DFT results

Within PET-MAD-S 1.6+D3(BJ) (machine-learned potential), ZrCl$_{4}$ in P2/c (uniaxially strained by -1.2% along [100]) is found to have an atomic volume of 27.2 A^3/atom. Experimentally, unstrained ZrCl4 (P2/c) has a volume of 27.82 Å³/atom (diffraction).
Within MACE-MPA-0 (machine-learned potential), CdSc$_{2}$SnO$_{6}$ in P$\bar{6}$m2 (P = 9 GPa) is found to have an atomic volume of 12.7 A^3/atom.
MnRu$_{4}$ in R$\bar{3}$m was studied in PBE, where its atomic volume equals 13.5 A^3/atom.
Within LAK, Ag$_{5}$NiSn$_{2}$ in Pmm2 is found to have an atomic volume of 19.5 A^3/atom.
Within PBEsol, Ti$_{2}$PSn in P6$_{3}$/mmc is found to have an atomic volume of 17.5 A^3/atom.
Within SevenNet-0 (machine-learned potential), ordered CdSn$_{0.5}$Ge$_{0.5}$O$_{3}$ in R3 is found to have an atomic volume of 12.7 A^3/atom.
Within revPBE+D3(BJ), ordered In$_{0.5}$Al$_{0.5}$P$_{0.5}$Sb$_{0.5}$ in Pmm2 is found to have an atomic volume of 26.5 A^3/atom.
Within PET-MAD-S 1.6 (machine-learned potential), CuInAsCl in I212121 (+3.6% biaxial strain in the (001) plane) is found to have an atomic volume of 24.7 A^3/atom.
CaMgF$_{4}$ in Cmc2$_{1}$ was studied in PET-OMat-S+D3(BJ) (machine-learned potential), where its atomic volume equals 12.6 A^3/atom.
Within PBEsol, MgInAlO4 in R3m is found to have an atomic volume of 11.2 A^3/atom.
RbKHgO$_{2}$ in I4mm (uniaxially strained by +1.2% along [001]) was studied in PET-OMAD-S+D3(BJ) (machine-learned potential), where its atomic volume equals 21.4 A^3/atom.
Within AM05, wurtzite AlN (+0.75% biaxial strain parallel to (0001)) is found to have an atomic volume of 10.6 A^3/atom. When unstrained AlN (P63mc) is measured, the volume is 10.43 Å³/atom (diffraction).
Within PBE, HfNF in P-1 (+2% biaxial strain in the (001) plane) is found to have an atomic volume of 14.1 A^3/atom.
Within PET-OMAD-S (machine-learned potential), Ge3Si5C4 in Pm (+1.6% biaxial strain in the (100) plane) is found to have an atomic volume of 13.6 A^3/atom.
beta-Ta in P4$_{2}$/mnm was studied in PBEsol, where its atomic volume equals 18.0 A^3/atom. When Ta (P-421m) is measured, the volume is 18.41 Å³/atom (diffraction).
TiNbN2 in P4/mmm was studied in PBE, where its atomic volume equals 10.3 A^3/atom.
Within SevenNet-0 (machine-learned potential), ordered Hf$_{0.6}$Zr$_{0.4}$N in C2/m (uniaxially strained by -0.8% along [001]) is found to have an atomic volume of 11.9 A^3/atom.
LaYO3 in P3m1 (-1.5% biaxial strain in the (10-10) plane) was studied in r²SCAN, where its atomic volume equals 14.8 A^3/atom.
Within MACE-MPA-0 (machine-learned potential), Li$_{2}$MnSiO$_{4}$ in Fmm2 (+0.5% biaxial strain parallel to (100)) is found to have an atomic volume of 10.9 A^3/atom. In the lab, unstrained Li2MnSiO4 (Pmn21) shows a volume of 10.52 Å³/atom (295 K, diffraction).
Na$_{2}$BiSbO$_{6}$ in R3 (-1% biaxial strain parallel to (0001)) was studied in PET-OMat-S (machine-learned potential), where its atomic volume equals 14.2 A^3/atom.
Within RPBE, ordered Zr$_{0.5}$Hf$_{0.5}$O$_{2}$ in P$\bar{4}$m2 (-1% biaxial strain parallel to (001)) is found to have an atomic volume of 11.5 A^3/atom.
Within PBE+D3(BJ), Al$_{4}$NPAs$_{2}$ in Pmm2 is found to have an atomic volume of 19.9 A^3/atom.
Within PBEsol, NaAlSiO$_{4}$ in P6$_{3}$ is found to have an atomic volume of 14.1 A^3/atom. Experimentally, NaAlSiO4 (P32) has a volume of 13.44 Å³/atom (300 K, diffraction).
MoGeSi in I4mm (-1.5% biaxial strain parallel to (001)) was studied in LDA, where its atomic volume equals 13.5 A^3/atom.
Within PBE, β-Y2Si2O7 in C2/m is found to have an atomic volume of 13.3 A^3/atom. In the lab, Y2Si2O7 (C2/m) shows a volume of 12.91 Å³/atom (100 K, diffraction).
O2-LiCoO2 in P63mc was studied in PBEsol, where its atomic volume equals 8.0 A^3/atom. As measured, LiCoO2 (R-3m) has a volume of 8.06 Å³/atom (diffraction).
Within LDA, ordered Ga$_{0.5}$Al$_{0.5}$N in Pmn2$_{1}$ is found to have an atomic volume of 10.7 A^3/atom.
AgCoAl in I4mm (+4.5% biaxial strain in the (001) plane) was studied in PBEsol, where its atomic volume equals 13.8 A^3/atom.
Within PBE+D3(BJ), TaPt3S2Se6 in Pm is found to have an atomic volume of 20.3 A^3/atom.
Within rev-vdW-DF2, ordered GeS$_{0.25}$Se$_{0.5}$Te$_{0.25}$ in Pm (uniaxially strained by +0.75% along [100]) is found to have an atomic volume of 24.3 A^3/atom.
ordered MgS$_{0.25}$Te$_{0.75}$ in P$\bar{4}$m2 (-0.75% biaxial strain parallel to (001)) was studied in PBE, where its atomic volume equals 31.0 A^3/atom.
Within r²SCAN, Nb5MoC3B3 in P3m1 (at 5 GPa) is found to have an atomic volume of 11.4 A^3/atom.